First-principles data

| Formula | Space group | Theory | Volume [Å³/atom] | experiment |
|---|---|---|---|---|
| monoclinic CsSnCl3 | - | r²SCAN+rVV10 | 33.1 | volume = 34.30 Å³/atom (diffraction) |
| RuIr3 | Pm-3m | DFT (r2SCAN) | 14.0 | - |
| PbSe | I4/mmm | r²SCAN+rVV10 | 30.9 | PbSe (Fm-3m): volume = 28.45 Å³/atom (120 K, diffraction) |
| C16H9N3O2S2 | P21 | r²SCAN+rVV10 | 11.1 | - |
| Mg3In4 | Cmmm | DFT (r2SCAN) | 23.3 | - |
| YNb2Ga4 | I4/mmm | DFT (r2SCAN) | 17.9 | - |
| KNiAsF6 | P3 | r²SCAN+U | 15.6 | - |
| Cr5RhIr6 | Immm | DFT (r2SCAN) | 13.7 | - |